DFT results

Al$_{2}$PAs (R3m), -1.5% biaxial strain parallel to (0001) by r²SCAN+D4 -> calculated E$_{gap}$ 1.60 eV
Tl$_{6}$SiGeF$_{14}$ (Cmmm), under 3 GPa by LAK -> calculated E$_{gap}$ 3.90 eV
PdNi$_{3}$Ge$_{4}$ (Pm), under 6 GPa by PBE -> calculated E$_{gap}$ 0.00 eV
Pd$_{3}$Co$_{3}$GeSi$_{2}$ (P$\bar{6}$), alternating spin-up and spin-down (0001) planes by PBE -> calculated E$_{gap}$ 0.00 eV
TaNbO$_{5}$ (Pm), under uniaxial strain of -1.5% in the [100] direction by PBE0 -> calculated E$_{gap}$ 3.76 eV
K$_{5}$PS$_{4}$Cl$_{2}$ (Amm2), using the Ag$_{5}$PS$_{4}$Cl$_{2}$ cell parameters by revPBE -> calculated E$_{gap}$ 2.60 eV
Zr3O (P6322), +1.5% biaxial strain in the (10-10) plane by PBE -> calculated E$_{gap}$ 0.00 eV
ScCu$_{2}$InO$_{4}$ (C2/m), +3.6% biaxial (100) strain at constant perpendicular cell length by PBEsol -> calculated E$_{gap}$ 0.97 eV
Mg$_{3}$Y$_{2}$As$_{4}$ (P$\bar{4}$3m), +1.5% biaxial strain parallel to (001) by LDA -> calculated E$_{gap}$ 1.19 eV
In$_{4}$Se$_{3}$S (P$\bar{6}$m2) by HSE06@PBE -> calculated E$_{gap}$ 1.00 eV
CuSbF$_{4}$ (Cmmm), under 8 GPa by PBE -> calculated E$_{gap}$ 0.00 eV
InSb by HSE06 -> calculated E$_{gap}$ 0.28 eV [experiment: band gap = 0.17 eV (zinc blende, 300 K, FTIR transmittance)]